Simulation summary

Calculations on C3H9AlO9 in #148 with r2SCAN+rVV10 yield a mean atomic volume of 9.9 Å³ per atom. In the lab, C3H9AlO9 (R-3) shows a volume of 10.16 Å³/atom (150 K, diffraction).
Calculations on Fe3RhO in #221 with r2SCAN yield a mean atomic volume of 11.7 Å³ per atom.